Computed values

* GaAl2P3 (space group P3m1), (11-20) surface, 7.8 Å film: WC calculated energy gap 1.29 eV
* HfO8SnZr2 (space group P-42m): HSE06@PBE calculated energy gap 5.61 eV
* Br4Cd3Cl2 (space group P-1), isolated sheet, 2 layers: HSE06@PBE calculated energy gap 4.34 eV
* MoWS4 (space group C2/m), sheet, 2 layers: AM05 calculated energy gap 1.24 eV [measured: MoWS4 (alloy, P63/mmc): band gap = 2.2 eV (1 layer, 300 K, scanning tunnelling spectroscopy)]